DFT results

DFT (PBEsol) gives tetragonal Ta$_{2}$SrPbO$_{6}$ in P4/mmm (biaxially strained by +1.5% in the (110) plane) a calculated band gap of 0.00 eV.
DFT-LDA predicts that ScGaN2 in Pmc21 has a volume of 12.4 Å³ per atom.
DFT (PBEsol) predicts that trigonal MoW$_{2}$ in P-3m1 (biaxially strained by +3% in the (0001) plane) (remark: without LO-TO splitting) has a highest zone-center phonon of 205 cm⁻¹.
rev-vdW-DF2 gives trigonal Sn$_{3}$SSe$_{5}$ in P3m1 (lattice parameters set to Pt$_{3}$SSe$_{5}$ values) a density of states within about 0.2 eV of the Fermi level of 0.257 states/eV per atom.
DFT (PBEsol) gives orthorhombic ZrTi$_{2}$O$_{6}$ in Immm (remark: doubtful) a hole mass (harmonic mean over directions) of 0.612 m_e.
In experiments on Se (P3121), the volume is 27.10 Å³/atom (diffraction). MACE-MPA-0+D3(BJ) (machine-learned potential) gives t-elemental selenium a volume of 28.7 Å³ per atom.
DFT (PBE) predicts that TiGe3O8 in C2/m has a calculated band gap of 1.64 eV.
DFT-LDA predicts that cubic Al$_{4}$Ni$_{3}$Co in Im-3m has a density of states within about 0.2 eV of the Fermi level of 0.645 states/eV per atom and a largest spin moment on one atom of 0.000 μB.
When unstrained AlF3 (R-3c) is measured, the volume is 10.90 Å³/atom (diffraction). PET-OMat-S (machine-learned potential) gives AlF3 in Pm-3m (+3% uniaxial strain along [001]) a volume of 12.3 Å³ per atom.
LAK predicts that ζ′-SnAu$_{5}$ has a density of states within about 0.2 eV of the Fermi level of 0.256 states/eV per atom.
DFT (PBE) predicts that trigonal ZnMgSe$_{2}$ in P3m1 has a volume of 25.3 Å³ per atom.
MACE-MPA-0 (machine-learned potential) gives tetragonal NbTiSr$_{2}$O$_{6}$ in P4/mmm (biaxially strained by +2.25% in the (001) plane) an energy relative to the unstrained cell of 13.75 meV/atom and a mean in-plane stress, positive in tension of 7.221 GPa.
HSE06 hybrid DFT gives NaMnP in P4/nmm a calculated band gap of 0.00 eV.
DFT (PBEsol) predicts that tetragonal TiZrSr$_{2}$O$_{6}$ in P4/mmm has a volume of 13.0 Å³ per atom.
PET-MAD-S 1.6 (machine-learned potential) gives monoclinic SnSiGe$_{2}$O$_{8}$ in P2/m (shear strain of +1.12% between the [001] and [010] directions) (remark: without LO-TO splitting) a highest zone-center phonon of 872 cm⁻¹.
LDA (VWN) predicts that delafossite copper tantalum nitride (-3% [1-100] uniaxial strain) has a calculated smallest direct gap of 0.682 eV.
DFT (PBEsol) gives CsKI2 in P-3m1 (remark: without LO-TO splitting) a highest zone-center phonon of 118 cm⁻¹.
PET-OMAD-S (machine-learned potential) gives InCaNH₂ in P6̄m2, No. 187 (remark: doubtful: it includes the strain energy of another functional's geometry) a formation energy of 0.06 eV per atom.
DFT (PBEsol) gives monoclinic C$_{2}$SiN$_{4}$ in Pm a volume of 7.4 Å³ per atom.
DFT (PBEsol) predicts that InGa5N6 in Cm (-1% biaxial strain in the (001) plane) has a hole mass (harmonic mean over directions) of 0.404 m_e, an energy relative to the unstrained cell of 2.500 meV/atom and a mean in-plane stress, positive in tension of -3.216 GPa.
WC predicts that VMn in Pm-3m (+1.8% shear strain between [001] and [110]) has a mean Fermi velocity of 4.975 10⁵ m/s, an energy relative to the unstrained cell of 1.209 meV/atom and a shear stress of 1.770 GPa.
MACE-MPA-0+D3(BJ) (machine-learned potential) predicts that LuGaO3 in P63/mmc (-3.6% uniaxial strain along [1-100], other dimensions held) (remark: without LO-TO splitting) has a highest zone-center phonon of 705 cm⁻¹.
PET-MAD-S 1.6 (machine-learned potential) gives tetragonal Sn$_{2}$Ni$_{3}$Pt$_{3}$ in P-4m2 (-2.4% [110] uniaxial strain) a volume of 14.5 Å³ per atom.
HSE06@PBE predicts that In2GaAlS6 in R3 has a calculated band gap of 1.90 eV.